## perovskite potassium cobalt fluoride
r2SCAN-L results
formation enthalpy: -2.4 eV atom⁻¹

## Sc₅Pb₃ (P6₃/mcm)
r2SCAN0 results
formation enthalpy: -0.7 eV atom⁻¹
measured: formation enthalpy = -490 kJ/mol (give or take 0.03, by direct synthesis calorimetry)

## β-magnesium silicide, using the r²SCAN-relaxed structure
QSGW with the vertex results
theoretical direct band gap: 2.47 eV
measured: smallest direct gap = 2.17 eV

## LuMnO₃ (lutetium manganite) (P6₃cm)
r2SCAN+rVV10 results
spin moment of manganese: 3.16 μ_B
measured: ordered moment = 3.7 μB (hexagonal, for Mn, 4.2 K)

## MgCu2-type GdAl₂
r2SCAN+D4 results
formation enthalpy: -0.6 eV atom⁻¹

## A15 Cr₃Ga
r2SCAN+rVV10 results
spin moment of chromium: 2.90 μ_B

## half-Heusler LiCdP
AM05 results
lattice constant a: 6.042 angstrom
measured: a = 6.087 Å (experimental value quoted from Pearson's Handbook)

## CsBiGeS₄ (P2₁/c)
RPBE results
formation enthalpy: -0.6 eV atom⁻¹

## chalcopyrite silver gallium telluride
PBE+D3 results
atomic volume: 30 A^3/atom
measured: volume = 29.51 Å³/atom (diffraction)

## LiCu₃TiS₄ (P-43m)
r2SCAN0 results
atomic volume: 18 A^3/atom

## Ce₃Pd₃Bi₄ (I-43d)
vdW-DF3-opt2 results
spin moment of cerium: 0.00 μ_B

## hexagonal Laves phase ScOs₂
AM05 results
formation enthalpy: -0.3 eV atom⁻¹

## orthorhombic perovskite sodium manganese trifluoride
PBE0 results
theoretical direct band gap: 5.79 eV

## YMnO3 (P63cm)
r²SCAN results
spin moment of manganese: 3.16 μ_B
measured: ordered moment = 3 μB (hexagonal P6_3cm, for Mn, approximate value, below Neel temperature, neutron diffraction)

## cubic La2O3 (Ia-3)
PBE+D3 results
theoretical direct band gap: 3.70 eV
measured: La2O3 (C-form, Ia-3): optical gap = 5.6 eV (film, onset of strong absorption, UV absorption edge)

## monoclinic strontium chromate
r2SCANh results
lattice constant a: 6.721 angstrom
lattice parameter b: 7.376 angstrom
cell parameter along the c axis: 8.578 angstrom
beta: 126.56 deg
measured: a = 7.065, b = 7.376, c = 6.741 Å (monazite-type, P21/n setting, powder XRD, on the paper's own axes)